C6H3Br3O2 (P212121): theory against experiment

Volume
- calculated, r2SCAN+rVV10: 14.07 Å³/atom
- experiment: 14.42 Å³/atom (120 K, diffraction)